First-principles data

r2SCAN+U gives V3K2Cs3F11 (#12) an atomic volume of 18.3 Å³ per atom. r²SCAN gives cubic perovskite SrRbF3 an atomic volume of 21.1 Å³ per atom. GGA-PBE gives Ir3Ca2Na3O12 (#189) an atomic volume of 12.7 Å³ per atom. GGA-PBE predicts that TaGaCa2O6 (#14) has an atomic volume of 11.8 Å³ per atom. r2SCAN+rVV10 gives NiCs2Te2 (#71) an atomic volume of 36.1 Å³ per atom. r²SCAN gives Rb2HgNiF6 (Fm-3m) an atomic volume of 15.8 Å³ per atom. r2SCAN+rVV10 gives CsTl2BiBr6 (P21) an atomic volume of 37.3 Å³ per atom. r²SCAN gives In3Mn2Cu3Te8 (#5) an atomic volume of 30.6 Å³ per atom. r²SCAN gives Cd2BeLi3P3 (#9) an atomic volume of 16.7 Å³ per atom. r²SCAN predicts that Zn2Sr3Ge2 (#71) has an atomic volume of 28.1 Å³ per atom. r2SCAN+U gives Fe4PbBaO8 (#149) an atomic volume of 15.8 Å³ per atom. r²SCAN predicts that half-Heusler LuPtSb (F-43m) has an atomic volume of 22.8 Å³ per atom. r2SCAN+rVV10 predicts that RuP4 (P41212) has an atomic volume of 15.4 Å³ per atom. Measurements on RuP4 (P-1) find a volume of 15.44 Å³/atom (diffraction). r²SCAN predicts that Pt2Ir2La2P3 (#119) has an atomic volume of 18.3 Å³ per atom. r²SCAN gives KTlF4 (P21/m) an atomic volume of 13.8 Å³ per atom. GGA-PBEsol predicts that Pb6Te5I2 (#12) has an atomic volume of 36.0 Å³ per atom.